orthorhombic Pb2TeS (space group #69) / DFT-PBEsol / average volume per atom 28 Å³/atom
InPGe (space group P63/mmc) / PET-OMat-S (machine-learned potential) (remark: doubtful: it relaxed to a cell whose proportions differ from the given one's by over 8%) / average volume per atom 23 Å³/atom
orthorhombic TiSi (space group #65), under 5 GPa pressure / DFT-PBE / average volume per atom 14 Å³/atom
cubic Al3Ni (space group #221) / DFT-PBEsol / average volume per atom 14 Å³/atom
trigonal VBr2 (space group #164) / PBE+D3(BJ) (remark: not the ground state) / average volume per atom 25 Å³/atom
bct Sn (space group #139) / DFT-r2SCAN / average volume per atom 27 Å³/atom [lab value: volume = 29.51 Å³/atom (diffraction)]
cubic SrHfO3 (space group Pm-3m) / TPSS / average volume per atom 14 Å³/atom
trigonal Cd4Hg2S3Se3 (space group #164) / DFT-r2SCAN / average volume per atom 22 Å³/atom